Calculated properties

When Ti2MoGe2Si4 [C222] is calculated with rVV10, the density of states within about 0.2 eV of the Fermi level is 0.328 states/eV per atom.
We ran r²SCAN on ordered FeAl0.5Ga1.5 [C2] (remark: doubtful: the cell and its end members may not have kept one structure) and found that its energy of mixing from FeAl2 and FeGa2 in the Fddd structure is -20.69 meV/atom.
When ScGeTe3 [P-31m] is calculated with PET-OMat-S+D3(BJ) (machine-learned potential), the bulk modulus is 28 GPa.
We ran HSE03 on MgYAlGe2 [P3m1] and found that its density of states within about 0.2 eV of the Fermi level is 0.122 states/eV per atom.
When NaCl-type magnesium telluride ((001) biaxial strain, ε = +1%) is calculated with r2SCANh, the calculated smallest direct gap is 3.213 eV. In experiments on unstrained MgTe (F-43m), the band gap is 3.5 eV (quoted in the Experimental column of Table 1).
When barium silicofluoride [R-3] is calculated with r2SCAN+D3(BJ)-ATM, the formation energy is -3.82 eV per atom. Measurements on BaSiF6 (R-3m) find a formation enthalpy of -2952 kJ/mol.
When CsCl-type iron monosilicide is calculated with r²SCAN, the lattice constant a is 2.729 Å, the density is 6.859 g/cm³, the mean distance to the nearest neighbour is 2.363 Å and the mean distance from Fe to its 8 nearest neighbours is 2.363 Å. Experimentally, FeSi (P213) has a density of 6.18 g/cm³. Experimentally, FeSi (Pm-3m) has a = 2.77 Å (film, X-ray diffraction).
When Ta4Mo3 [P6/mmm] is calculated with r²SCAN, the formation energy is -0.02 eV per atom.